NiAs-type FeS (P63/mmc): theory against experiment

Density. In the lab it is 4.84 g/cm³ (NiAs type), 4.85 g/cm³ (troilite, calculated from X-ray cell) and 4.7 g/cm³ (hexagonal, 300 K). Calculations give 4.87 g/cm³ with DFT (r2SCAN) and 4.93 g/cm³ with r2SCAN+rVV10.

Volume. In the lab it is 14.81 Å³/atom (diffraction). Calculations give 15 Å³/atom with DFT (r2SCAN) and 14.45 Å³/atom with r2SCAN+rVV10.

Cohesive energy. In the lab it is 4.14 eV per atom (NiAs type). Calculations give 4.24 eV/atom with DFT (r2SCAN) and 4.34 eV/atom with r2SCAN+rVV10.

Bulk modulus. Experiment gives 54.3 GPa (FeS V (HPP), 1000 K, high-pressure phase, EOS fit extrapolated to 0.1 MPa, K' fixed at 4, X-ray diffraction compression). Calculations give 104 GPa with r2SCAN+rVV10.

Formation energy. Experiment gives -95.3 kJ/mol, or -0.494 eV/atom (formation enthalpy, NiAs type, 298 K) and -22.72 kcal/mol, or -0.4926 eV/atom (formation enthalpy, NiAs type, 298 K). Calculations give -0.452 eV/atom with r2SCAN+rVV10 and -0.433 eV/atom with DFT (r2SCAN).